ordered K<sub>0.5</sub>Li<sub>0.5</sub>NbO<sub>2</sub> (space group P6<sub>3</sub>/mmc) by r2SCAN meta-GGA -> atomic volume 11.0 Å³ per atom
Rb<sub>4</sub>Tl<sub>2</sub>PbHg<sub>8</sub>CdS<sub>16</sub> (space group F222) by r2SCAN+rVV10 -> atomic volume 28.1 Å³ per atom
Ca3Ta4O12F2 (space group R-3m) by HSE06 hybrid DFT -> atomic volume 13.5 Å³ per atom
Y<sub>2</sub>ScNbO<sub>7</sub> (space group Imma) by r2SCAN meta-GGA -> atomic volume 12.6 Å³ per atom
Ni<sub>6</sub>ZnGa<sub>5</sub> (space group P-3m1) by r2SCAN meta-GGA -> atomic volume 11.9 Å³ per atom
Hf<sub>7</sub>N<sub>8</sub> (space group P-1) by r2SCAN meta-GGA -> atomic volume 12.2 Å³ per atom
Cu<sub>2</sub>AlBTe<sub>4</sub> (space group I-4) by HSE06 hybrid DFT -> atomic volume 24.6 Å³ per atom
triiron silicide (Fe<sub>3</sub>Si) (space group P6<sub>3</sub>/mmc) by r2SCAN meta-GGA -> atomic volume 11.4 Å³ per atom; vs expt.: Fe3Si (Fm-3m): volume = 11.34 Å³/atom (diffraction)
TaNi<sub>5</sub>Be<sub>2</sub> (space group P4/mmm) by r2SCAN meta-GGA -> atomic volume 10.4 Å³ per atom
LiSr<sub>4</sub>B<sub>3</sub>N<sub>6</sub> (space group Im-3m) by DFT (PBEsol) -> atomic volume 14.4 Å³ per atom; vs expt.: volume = 14.80 Å³/atom (diffraction)
Sc<sub>7</sub>In<sub>3</sub>S<sub>12</sub> (space group C2/m) by r2SCAN+rVV10 -> atomic volume 21.6 Å³ per atom
Mg2RuCl6 (space group C2/m) by r2SCAN+rVV10 -> atomic volume 21.2 Å³ per atom
GeSi<sub>17</sub>C<sub>18</sub> (space group Cm) by HSE06+D3 -> atomic volume 10.1 Å³ per atom
Ti<sub>9</sub>Pt<sub>7</sub>N<sub>2</sub> (space group Pm-3m) by DFT (PBEsol) -> atomic volume 14.0 Å³ per atom
Hf<sub>2</sub>Ta<sub>4</sub>Rh<sub>7</sub>Sb<sub>6</sub>As (space group P1) by r2SCAN meta-GGA -> atomic volume 20.3 Å³ per atom
Zr<sub>4</sub>TiAgIn<sub>2</sub> (space group I4/mcm) by r2SCAN meta-GGA -> atomic volume 21.5 Å³ per atom
PbCdI4 (space group P2_1/c) by r2SCAN+rVV10 -> atomic volume 41.8 Å³ per atom
Nb<sub>3</sub>C<sub>2</sub> (space group Fddd) by r2SCAN meta-GGA -> atomic volume 13.1 Å³ per atom
wurtzite beryllium selenide by HSE06 hybrid DFT -> atomic volume 17.1 Å³ per atom
CoNiBe<sub>2</sub> (space group Fm-3m) by r2SCAN meta-GGA -> atomic volume 8.5 Å³ per atom
MnPd12Au8In3 (space group P3m1) by r2SCAN meta-GGA -> atomic volume 16.4 Å³ per atom
heazlewoodite (trinickel disulphide) by r2SCAN meta-GGA -> atomic volume 13.1 Å³ per atom; vs expt.: volume = 13.60 Å³/atom (diffraction)
Mn<sub>4</sub>SnSe<sub>8</sub> (space group F-43m) by r2SCAN meta-GGA -> atomic volume 23.6 Å³ per atom
Fe<sub>2</sub>AlB<sub>2</sub> (space group Pbam) by r2SCAN meta-GGA -> atomic volume 8.9 Å³ per atom; vs expt.: Fe2AlB2 (Cmmm): volume = 9.28 Å³/atom (diffraction)
ordered BeGe<sub>0.5</sub>Si<sub>3.5</sub>O<sub>9</sub> (space group P1) by r2SCAN meta-GGA -> atomic volume 11.9 Å³ per atom
LiMgGaO<sub>3</sub> (space group Cmc2<sub>1</sub>) by r2SCAN+rVV10 -> atomic volume 11.0 Å³ per atom
Tm2MgCS2 (space group P-3m1) by r2SCAN+rVV10 -> atomic volume 17.6 Å³ per atom
ordered Ga<sub>0.75</sub>Al<sub>0.25</sub>Sb (space group P-43m) by r2SCAN+rVV10 -> atomic volume 28.6 Å³ per atom
Ni2O3 (space group R-3) by r2SCAN+U -> atomic volume 9.1 Å³ per atom
Ag<sub>2</sub>MgGeS<sub>4</sub> (space group I-42m) by r2SCAN meta-GGA -> atomic volume 22.4 Å³ per atom
Li<sub>6</sub>InN<sub>3</sub> (space group P-1) by r2SCAN meta-GGA -> atomic volume 9.7 Å³ per atom
CsAs<sub>2</sub>Se<sub>3</sub> (space group Pnma) by r2SCAN+rVV10 -> atomic volume 30.6 Å³ per atom